Computed values

| Formula | Space group | Method | Remark | Result | experimental value |
|---|---|---|---|---|---|
| Sr3Nb2O8 | R-3m | r2SCAN | - | band-gap shift per unit pressure 35.2 meV/GPa; calculated V(dE_g/dV) -2.72 eV; calculated rate of change of the minimum vertical gap with the natural logarithm of volume -2.71 eV; K 77.2 GPa | - |
| B8O | Pm | r2SCAN | - | band-gap shift per unit pressure 4.7 meV/GPa; calculated V(dE_g/dV) -1.02 eV; K 216 GPa | - |
| C11H12ClFN2O2 | P-1 | r2SCAN+rVV10 | - | band-gap shift per unit pressure -44.3 meV/GPa; calculated V(dE_g/dV) 0.54 eV; calculated rate of change of the minimum vertical gap with the natural logarithm of volume 0.40 eV; K 12.2 GPa | - |
| C26H28N6 | P-1 | r2SCAN+rVV10 | - | band-gap shift per unit pressure -84.1 meV/GPa; calculated V(dE_g/dV) 0.97 eV; calculated rate of change of the minimum vertical gap with the natural logarithm of volume 0.91 eV; K 11.5 GPa | - |
| CaMg14VO16 | P4/mmm | r2SCAN+U | - | band-gap shift per unit pressure 40.3 meV/GPa; calculated V(dE_g/dV) -6.55 eV; normalized volume derivative of the magnetic moment, (V/M)(dM/dV) 0.08; K 162 GPa | - |
| CsYTe3O8 | R-3 | r2SCAN | - | band-gap shift per unit pressure -12.5 meV/GPa; calculated V(dE_g/dV) 0.60 eV; calculated rate of change of the minimum vertical gap with the natural logarithm of volume 0.69 eV; K 48.0 GPa | - |
| double perovskite Sr2CoTeO6 | - | r2SCAN+U | - | band-gap shift per unit pressure 18.3 meV/GPa; calculated V(dE_g/dV) -2.55 eV; calculated rate of change of the minimum vertical gap with the natural logarithm of volume -2.55 eV; normalized volume derivative of the magnetic moment, (V/M)(dM/dV) 0.04; K 139 GPa | - |
| CaC2 | I4/mmm | r2SCAN | - | band-gap shift per unit pressure -70.0 meV/GPa; calculated V(dE_g/dV) 4.09 eV; calculated rate of change of the minimum vertical gap with the natural logarithm of volume 2.67 eV; K 58.4 GPa | bulk modulus = 62 GPa (CaC2-I, tetragonal, powder, in situ high-pressure XRD) |
| HgInPSe | R3m | r2SCAN+rVV10 | - | band-gap shift per unit pressure 39.8 meV/GPa; calculated V(dE_g/dV) -2.45 eV; calculated rate of change of the minimum vertical gap with the natural logarithm of volume -2.45 eV; K 61.5 GPa | - |
| Bi(TeO3)I | P21/c | r2SCAN+rVV10 | - | band-gap shift per unit pressure -13.9 meV/GPa; calculated V(dE_g/dV) 0.39 eV; calculated rate of change of the minimum vertical gap with the natural logarithm of volume -0.20 eV; K 27.9 GPa | - |
| AgCO2 | P21/c | r2SCAN | - | band-gap shift per unit pressure -23.3 meV/GPa; calculated V(dE_g/dV) 0.74 eV; calculated rate of change of the minimum vertical gap with the natural logarithm of volume 0.58 eV; K 31.8 GPa | - |
| CrB2O4 | C2/c | r2SCAN+U | - | band-gap shift per unit pressure -13.5 meV/GPa; calculated V(dE_g/dV) 2.11 eV; calculated rate of change of the minimum vertical gap with the natural logarithm of volume 1.95 eV; normalized volume derivative of the magnetic moment, (V/M)(dM/dV) 0.19; K 156 GPa | - |
| Gd4Al4O11 | P1 | r2SCAN | - | band-gap shift per unit pressure 6.9 meV/GPa; calculated V(dE_g/dV) -1.21 eV; calculated rate of change of the minimum vertical gap with the natural logarithm of volume -1.39 eV; normalized volume derivative of the magnetic moment, (V/M)(dM/dV) 0.02; K 176 GPa | - |
| Ba2ZnF8 | C2/m | r2SCAN | - | band-gap shift per unit pressure -10.1 meV/GPa; calculated V(dE_g/dV) 0.45 eV; calculated rate of change of the minimum vertical gap with the natural logarithm of volume 0.32 eV; normalized volume derivative of the magnetic moment, (V/M)(dM/dV) -0.02; K 44.0 GPa | - |
| tetragonal Y2Ge2O7 | - | r2SCAN | - | band-gap shift per unit pressure 37.6 meV/GPa; calculated V(dE_g/dV) -5.55 eV; calculated rate of change of the minimum vertical gap with the natural logarithm of volume -5.55 eV; K 148 GPa | - |
| Cd2P3Cl | C2/c | r2SCAN | - | band-gap shift per unit pressure 10.0 meV/GPa; calculated V(dE_g/dV) -0.48 eV; K 48.1 GPa | - |
| Mg2Cr3O8 | P63mc | r2SCAN+U | - | band-gap shift per unit pressure 2.7 meV/GPa; calculated V(dE_g/dV) -0.40 eV; calculated rate of change of the minimum vertical gap with the natural logarithm of volume -0.55 eV; normalized volume derivative of the magnetic moment, (V/M)(dM/dV) 0.51; K 149 GPa | - |
| grossular (Ca3Al2Si3O12) | - | r2SCAN | - | band-gap shift per unit pressure 41.7 meV/GPa; calculated V(dE_g/dV) -7.13 eV; calculated rate of change of the minimum vertical gap with the natural logarithm of volume -7.13 eV; K 171 GPa | bulk modulus = 169 GPa (garnet, 298 K, adiabatic) |
| BaCdBiF | P4/nmm | r2SCAN+rVV10 | - | band-gap shift per unit pressure -14.2 meV/GPa; calculated V(dE_g/dV) 0.58 eV; calculated rate of change of the minimum vertical gap with the natural logarithm of volume 0.58 eV; K 40.9 GPa | - |
| SrPt(SO4)2 | C2/m | r2SCAN | - | band-gap shift per unit pressure -9.5 meV/GPa; calculated V(dE_g/dV) 0.28 eV; calculated rate of change of the minimum vertical gap with the natural logarithm of volume 0.26 eV; K 29.4 GPa | - |
| LaNbO4 | I41/amd | r2SCAN | - | band-gap shift per unit pressure 5.3 meV/GPa; calculated V(dE_g/dV) -0.61 eV; calculated rate of change of the minimum vertical gap with the natural logarithm of volume -1.94 eV; K 114 GPa | LaNbO4 (C2/c): bulk modulus = 111 GPa |
| SrMoF5 | C2/c | r2SCAN+U | - | band-gap shift per unit pressure 23.3 meV/GPa; calculated V(dE_g/dV) -1.54 eV; calculated rate of change of the minimum vertical gap with the natural logarithm of volume -1.54 eV; normalized volume derivative of the magnetic moment, (V/M)(dM/dV) 0.05; K 66.0 GPa | - |
| PrCd3P3 | P63/mmc | r2SCAN | 4f levels left out | band-gap shift per unit pressure -28.6 meV/GPa; calculated V(dE_g/dV) 1.92 eV; calculated rate of change of the minimum vertical gap with the natural logarithm of volume -3.02 eV; K 67.0 GPa | - |
| Mn2VF8 | I-42m | r2SCAN+U | - | band-gap shift per unit pressure -23.6 meV/GPa; calculated V(dE_g/dV) 2.83 eV; normalized volume derivative of the magnetic moment, (V/M)(dM/dV) 0.02; K 120 GPa | - |